Q: What does HSE06 give for B-V2O5 in C2/c, No. 15?
A: The ΔEf is -2.26 eV atom⁻¹.
As measured, V2O5 (Pmmn) has a formation enthalpy of -1600 kJ/mol (298 K).

Task: estimate the vdW-DF3-opt2 result for WMoS4 in P-6m2.
Answer: calculated band gap 0.85 eV
Experiment gives WMoS4 (alloy, P63/mmc) a band gap of 1.4 eV (photoluminescence at ambient conditions).